formula & space group & system & functional & remark & result & lab value \\
\hline
Cs6GaSb3 & P21/m & - & an optimally tuned hybrid with spin-orbit coupling & - & theoretical band gap 1.4 eV & - \\
Mn2Sn & Fm-3m & - & r2SCAN+rVV10 & - & volume 21 Å³/atom & Mn2Sn (P63/mmc): volume = 15.48 Å³/atom (diffraction) \\
Sr$_2$AgF$_7$ (strontium silver fluoride) & I4/mcm, #140 & - & r²SCAN & - & net magnetic moment 0.0 μB/atom & - \\
Fe2CuAl2 & I4/mmm & double counting: fixed, bands: pbesol, kelvin: 600 & PBEsol+DMFT at 600 K with a fixed double counting, paramagnetic & - & paramagnet's gap by DMFT 0.0 eV; mass enhancement by DMFT 3.34; electronic heat capacity coefficient γ by DMFT, per formula unit 87.5 mJ/(mol K²); paramagnet's largest lasting local moment along one axis by DMFT 1.42 μB; largest instantaneous local moment along one axis by DMFT 2.13 μB & - \\
Ag$_2$Cu$_2$O$_2$(SeO$_3$) & P$\bar{1}$, #2 & - & r2SCAN+rVV10 & - & theoretical band gap 0.3 eV & - \\
YbSc$_2$S$_4$ (ytterbium scandium sulfide) & Pnma, #62 & - & HSE & - & net magnetic moment 0.0 μB/atom & - \\
Rb$_3$Ba$_7$Ni$_5$Ir$_5$O$_{30}$ & R3m, #160 & - & r²SCAN & - & bulk modulus 97 GPa & - \\
CrF$_5$ (chromium fluoride) & Pbcm, #57 & - & derived from the RPA on the spins' coupling (on r2SCAN+U's orbitals) & - & lead of the best antiparallel order over parallel spins by the RPA 3 meV per magnetic atom & - \\
CoHfSnO$_6$ (cobalt hafnium tin oxide) & P$\bar{1}$, #2 & - & r2SCAN+U+rVV10 & - & volume 11 Å³/atom & - \\
K$_3$InAs$_2$ (potassium indium arsenide) & Ibam, #72 & - & r2SCAN+rVV10 & - & net magnetic moment 0.0 μB/atom & - \\
LiBa$_3$RuNb$_4$O$_{15}$ & Cm, #8 & - & r²SCAN & - & shear modulus 58 GPa; Young's modulus 149 GPa & - \\
Ba-Ti-Ga compound BaTi$_3$Ga$_5$ & Pmma, #51 & - & r²SCAN & the magnetic order is undecided & largest atomic moment 0.16 μB; magnetisation 0.00 T; size of the spin polarisation at Fermi level 0.00 %; lead of parallel spins over the best other order -1 meV per magnetic atom & - \\
NiIrCl$_5$ (nickel iridium chloride) & P$\bar{1}$, #2 & - & r2SCAN+U+rVV10 & - & net magnetic moment 0.0 μB/atom & - \\
ZrCo4Cd & F-43m & - & r²SCAN & - & formation energy -0.1 eV/atom & - \\
NiPd$_7$Se$_2$ (nickel palladium selenide) & I4/mmm, #139 & - & a learned potential, on a structure that the potential relaxed and DFT didn't & - & volume by a learned potential, on a structure that it relaxed and DFT didn't 15.72 Å³ per atom; formation energy by a learned potential, on a structure that it relaxed and DFT didn't -0.102 eV per atom; energy above rivals by a learned potential, on a structure that it relaxed and DFT didn't 98 meV per atom & - \\
Sr2AlRu2VO10 & C2 & - & r²SCAN & - & net magnetic moment 0.0 μB/atom & - \\
Ni6CoMn8O23F & P1 & - & HSE & - & largest atomic moment 3.01 μB; magnetisation 0.25 T; lead of parallel spins over the best other order -73 meV per magnetic atom & - \\
CaBe$_5$P$_4$ (calcium beryllium phosphide) & R3m, #160 & (0001) facet & r²SCAN & may be polar & surface energy 0.5 J/m2 & - \\
Fe$_3$AlO$_6$ (iron aluminum oxide) & R3, #146 & - & HSE & - & theoretical band gap 3.4 eV & - \\
Fe$_4$SnSe$_3$S$_2$ & C2/c, #15 & - & r2SCAN+rVV10 & - & formation energy -0.4 eV/atom & - \\
MgMn$_2$Rh$_2$P$_4$ (magnesium manganese rhodium phosphide) & Cmcm, #63 & - & r2SCAN+rVV10 & the magnetic order is undecided & net magnetic moment 0.5 μB/atom & - \\
FeVO$_3$ (iron vanadium oxide) & R3c, #161 & - & a study of an altermagnet's splitting in HSE06 (with r2SCAN+U's k-mesh correction) & from a coarse k-mesh & mean altermagnetic splitting in HSE06 0.046 eV & - \\
YBe[BO$_3$(OH)](OH) & P2$_1$, #4 & - & HSE & - & theoretical band gap 6.7 eV & - \\
Ru$_2$SiO$_7$ & P2$_1$, #4 & - & r2SCAN+rVV10 & - & density 4.87 g/cm³; energy above competing phases 32 meV/atom; cohesive energy 5.45 eV/atom & - \\